Simulation summary

Experimentally, unstrained GaSb (zincblende, F-43m) has a bulk modulus of 58 GPa (low-temperature limit). According to r2SCAN, GaSb (F-43m) (on the lattice of InSb) has a B0 of 17 GPa.

At the PBEsol level, ordered BaAl1.5In0.5O4 (P3, trigonal) (remark: without LO-TO splitting) shows a top zone-centre optical mode of 949 cm^-1.

At the BEEF-vdW level, LuAu2 (P6/mmm, hexagonal) shows a formation energy from the elements of -0.64 eV/atom.

When unstrained YVO4 (I41/amd) is measured, the band gap is 3.8 eV. At the TM level, scheelite-type yttrium vanadate (I41/a, tetragonal) (-4.5% uniaxial strain along [001], other dimensions held) shows a computed Eg^dir of 3.059 eV.

At the r2SCAN level, BaPdF5 (Immm, orthorhombic) (+1% biaxial strain in the (001) plane) shows a density of states N(E) averaged over approximately EF ± 0.2 eV of 0.090 states/eV per atom, an E_strain of 1.273 meV per atom and a mean in-plane stress σ∥ (positive = tensile) of 1.577 GPa.

At the r2SCAN level, ZrTa3C4 (C2/m, monoclinic) (+1.6% uniaxial strain along [100]) shows a lattice parameter a of 10.78 angstrom, a unit-cell edge length b of 3.180 angstrom, a lattice constant c of 5.525 angstrom, a D_calc of 12.15 g/cm^3, a mean nearest-neighbor separation of 2.238 angstrom and a distance from zirconium to the closest atom in its first coordination shell of 2.305 angstrom.

According to PBEsol, IrNi2Cu2 (Imm2, orthorhombic) has a cell volume per atom of 11.6 A^3/atom.

At the HSE12 level, FeNi7B4 (Cmm2, orthorhombic) (+4.5% shear strain between [001] and [010]) shows a computed Eg of 0.00 eV.

In the lab, W (Im-3m) shows a volume of 15.85 Å³/atom (298 K, diffraction). At the PET-OMat-S (machine-learned potential) level, wolfram (Fm-3m, cubic) shows a cell volume per atom of 16.5 A^3/atom.

At the r2SCAN level, CaSc2Pt3 (P4/mmm, tetragonal) (-3% uniaxial strain along [001]) shows a cell volume per atom of 18.7 A^3/atom.

According to LDA, Ti5Te4 (I4/m, tetragonal) (at 1.5 GPa) has a density of states N(E) averaged over approximately EF ± 0.2 eV of 0.690 states/eV per atom.

According to optB88-vdW, ordered MoTiS1.5Te2.5 (P3m1, trigonal) has a density of states N(E) averaged over approximately EF ± 0.4 eV of 0.462 states/eV per atom.

According to HLE17, NaFe2BiO6 (R3) (spins alternating (0001) planes) has a magnetic moment per atom of 0.20 μB/atom.

According to PET-OMAD-S (machine-learned potential), AlCuSSe (C2/m, monoclinic) has a formation energy from the elements of -0.61 eV/atom.

According to MACE-MPA-0+D3(BJ) (machine-learned potential), CaSnCd2O4 (Pm, monoclinic) has a cell volume per atom of 16.8 A^3/atom.

At the AM05 level, sodium aluminum hexafluoride (I4/mmm, tetragonal) (at 5 GPa) shows a computed Eg^dir of 5.635 eV.